DFT results

| Compound | Symmetry | System | Method | Remark | Result | measured |
|---|---|---|---|---|---|---|
| trigonal HgAsP | P3m1, trigonal | (11-20) surface plane, 10.5-Å-thick slab | LDA | doubtful: it includes the strain energy of another functional's geometry | surface energy 0.60 J/m² | - |
| Na2Mn3Cl8 | R-3m | - | PBEsol | - | lattice constant a 7.344 Å; lattice constant c 19.49 Å | a = 7.456, c = 19.591 Å (diffraction) |
| tetragonal RuLaGe3 | I4mm, tetragonal | Si_Ge (5-fold site), substituted fraction x = 1/15 | r²SCAN | - | density of states within about 0.4 eV of the Fermi level 0.374 states/eV per atom | - |
| hexagonal NiCo3 | P63/mmc, hexagonal | (0001) surface plane, 7.9-Å-thick slab | PBEsol+DMFT | - | largest lasting moment of a d shell in the paramagnet 1.133 μB; largest instantaneous moment of a d shell 1.722 μB; mass enhancement of the quasiparticles 2.777 | - |
| tetragonal Ir2Hf2La | I4/mmm, tetragonal | Hf_La⁰, 25 atoms per supercell | PBEsol | - | density of states within about 0.4 eV of the Fermi level 0.792 states/eV per atom | - |
| hexagonal InTi4GeN2 | P-6m2, hexagonal | S_N, substituted fraction x = 1/8 | r²SCAN | - | substitution energy 2.24 eV | - |
| tetragonal FeMn4Ta5 | P4/mmm, tetragonal | (110) surface plane, 8.6-Å-thick slab | HISS | - | work function 4.77 eV | - |
| orthorhombic Ni5Ru | Pmmn, orthorhombic | - | PET-OMat-S (machine-learned potential) | - | bulk modulus 190 GPa | - |